First-principles data

- FeCu2Pt2Pd4 in #44: DFT (r2SCAN) mean atomic volume 14.1 A^3/atom
- EuCuGa2 in #63: DFT (PBEsol) mean atomic volume 18.7 A^3/atom
- Ti8Ni2CuAg in #139: EAM (force field) mean atomic volume 16.2 A^3/atom
- MgLa2Co2 in #127: DFT (PBEsol) mean atomic volume 21.2 A^3/atom
- GdHg in #221: CHGNet 0.3.0 (machine-learned potential) mean atomic volume 26.7 A^3/atom [experiment: volume 25.72 Å³/atom (diffraction)]
- BaScIrO6 in #149: DFT (r2SCAN) mean atomic volume 15.6 A^3/atom
- Rb2In2SeS3 in Pm: SevenNet-l3i5 (machine-learned potential) mean atomic volume 26.9 A^3/atom
- InMnF3 in #12: DFT (PBEsol) (remark: not the ground state; doubtful: it relaxed to a cell whose proportions differ from the given one's by over 8%) mean atomic volume 16.5 A^3/atom
- Rb2Bi2O5 in #1: AM05 (remark: doubtful: a reported test of magnetic order or of stability may not show what is said of it) mean atomic volume 21.6 A^3/atom
- CsLi2Sb in #59: DFT (PBEsol) mean atomic volume 30.7 A^3/atom
- ordered MnSi1.5Ge0.5 in #38: DFT (PBEsol) mean atomic volume 12.0 A^3/atom
- In3GaTe2S2 in Pm: rev-vdW-DF2 mean atomic volume 30.1 A^3/atom